rhombohedral aluminum carbide, ε_biax = -0.8% in the (0001) plane | PBEsol (remark: without LO-TO splitting) | highest zone-center phonon frequency 856 cm-1; vs measured: Al4C3 (R-3m): highest zone-centre phonon = 864 cm⁻¹ (the highest of six Raman-active modes, at room temperature, by Raman spectroscopy, on a powder)
alpha-nickel(II) sulfide, -1.6% [11̄00] uniaxial strain | r2SCAN (remark: doubtful) | mean Fermi velocity 3.198 10⁵ m/s
rhombohedral InBPSb (No. 160) | PBEsol on HSE06 bands + SOC | hole mobility at 300 K (in the basal plane) 1174 cm²/(V s) | hole mobility at 300 K (along c) 340.3 cm²/(V s) | hole mobility at 300 K (in the strained plane, on average) 1174 cm²/(V s) | hole mobility at 300 K (normal to the strained plane) 340.3 cm²/(V s)
CsCl-type ruthenium monosilicide (No. 221), +0.75% [110] uniaxial strain | PET-OMAD-S (machine-learned potential) | energy relative to the unstrained cell 0.572 meV/atom | uniaxial stress, positive in tension 1.982 GPa